DFT results

With GFN1-xTB (tight binding), we obtain for NbO₈Ru₃ [Cmmm, No. 65] ((100) in-plane biaxial strain of +1%) a cell volume per atom of 10.8 Å3/atom. With PBE+D3, we obtain for diphosphorus triselenide (P₂Se₃) [R-3m, No. 166] a cell volume per atom of 21.1 Å3/atom. Calculations on PbSeSnTe [P4/mmm, No. 123] (ε_[001] = -1.5%, uniaxial) with PBEsol yield a cell volume per atom of 29.5 Å3/atom. With PBE, we obtain for Si₂Sn [P-3m1, No. 164] a cell volume per atom of 25.2 Å3/atom. With SevenNet-l3i5 (machine-learned potential), we obtain for ε-iron monosilicide a cell volume per atom of 11.0 Å3/atom. Calculations on BGdPd₃ [Pm-3m, No. 221] with MACE-MPA-0 (machine-learned potential) yield a cell volume per atom of 16.2 Å3/atom. In the lab, BGdPd3 (Pm-3m) shows a volume of 14.25 Å³/atom (diffraction). With PET-OMAD-S+D3(BJ) (machine-learned potential), we obtain for PbS₅Zn₄ [R3m, No. 160] a cell volume per atom of 20.8 Å3/atom. Calculations on delta-tantalum nitride with PBE yield a cell volume per atom of 10.8 Å3/atom. When TaN (P6/mmm) is measured, the volume is 11.31 Å³/atom (diffraction). With PBEsol, we obtain for NbZrO4 [P4/mmm] (+2.4% uniaxial strain along [110]) a cell volume per atom of 10.6 Å3/atom. With MACE-MPA-0 (machine-learned potential), we obtain for Cu₂GaInO₄ [P-3m1, No. 164] (ε_[1-100] = +2.4%, uniaxial) a cell volume per atom of 13.1 Å3/atom. With r2SCAN, we obtain for Ba₂NbO₆Sn [P4/mmm, No. 123] a cell volume per atom of 14.1 Å3/atom. Calculations on GaIn₅N₆ [P31m, No. 157] with PBEsol yield a cell volume per atom of 14.7 Å3/atom. Calculations on NaTlZn2F6 [Pmm2] (at 2.5 GPa) with PBEsol yield a cell volume per atom of 13.0 Å3/atom. Calculations on AlInP₂ [P-4m2, No. 115] with PBEsol yield a cell volume per atom of 22.8 Å3/atom. With PBEsol, we obtain for γ-Ge3N4 [Fd-3m] a cell volume per atom of 10.0 Å3/atom. With SevenNet-l3i5 (machine-learned potential), we obtain for InAlPAs [Pmm2] (-4.5% biaxial strain in the (001) plane) a cell volume per atom of 23.7 Å3/atom.